According to PET-OMat-S (machine-learned potential), hexagonal VNb4Se8 (#194) has a formation energy of -0.90 eV per atom.
According to r2SCAN, trigonal AlIn2N3 (#156) has a lattice constant a of 3.381 Å and a lattice constant c of 8.387 Å.
According to r2SCAN, the (001) surface of rutile-type ZrO2 (P42/mnm) (8.1 Å film) has an electron affinity of 1.87 eV. Measurements on ZrO2 (phase not stated) find an electron affinity of 2.4 eV.
At the MACE-MPA-0 (machine-learned potential) level, a W atom occupying a Ti lattice site (next to 6 Se) in trigonal Ti2SSe3 (#156) (1 of 8 replaced) (remark: doubtful: it includes the strain energy of another functional's geometry) shows a substitution energy of 1.37 eV.
At the LDA level, a sheet of monoclinic Sn3GeSSe7 (#6) (2-layer-thick film) shows a hole mass (harmonic mean over directions) of 0.302 m_e.
According to PBEsol, a (010) slab of orthorhombic NiFeB2 (#38) (5.7 Å slab) has a work function of 4.81 eV.
According to PBE+D3(BJ), rhombohedral MgGeN2 (#166) has a computed widest gap near the Fermi level of 2.383 eV and a computed gap between filled and empty levels of 2.383 eV. Experimentally, MgGeN2 (Pna21) has a band gap of 4.28 eV (film, optical transmittance).
According to r2SCAN, Ga substituting for Si (site 1 of 5) in SnSi5C6 (Cm) (1 in 10) has a lattice constant a of 16.57 Å, a lattice constant b of 3.166 Å, a lattice constant c of 5.526 Å, a mean distance from the doped site to its 4 nearest neighbours of 2.002 Å and a change in volume per atom of 1.627 %.
At the PBE level, orthorhombic VTiHf2O8 (#35) (remark: doubtful) shows a density of states within about 0.4 eV of the Fermi level of 0.278 states/eV per atom and a spin polarisation near the Fermi level of 97.85 %.
At the PET-OMat-S (machine-learned potential) level, Sn2Ge2SeTe3 (Cm) shows a formation energy of -0.22 eV per atom.
At the r2SCAN level, the (100) surface of B2Te5 (I4/m) (3.8 Å film) (remark: doubtful: the cell's symmetry or starting geometry may have kept it from a lower structure) shows a work function of 5.39 eV.
According to r2SCAN+D3(BJ), a sheet of monoclinic PtZrS2Se2 (#6) (2-layer-thick film) has a cleavage energy of 0.41 J/m².
At the PBEsol level, neutral Sn on the Pb site (site 1 of 2) in rhombohedral TiSnPb2O6 (#160) (30-site supercell) shows a computed widest gap near the Fermi level of 2.129 eV and a computed gap between filled and empty levels of 2.129 eV.
At the r2SCAN level, S substituting for I in CsBa2PI2 (P-6m2) (1 in 8) shows a net spin moment of the cell of 1.006 μB and a largest spin moment on one atom of 0.246 μB.
At the PBE level, the (111) surface of fluorite-type CoSi2 (Fm-3m) (18.6 Å film) shows a surface energy of 1.47 J/m².
At the RPBE level, 4H-Ag shows a density of states within about 0.2 eV of the Fermi level of 0.284 states/eV per atom and a mean Fermi velocity of 13.65 10⁵ m/s.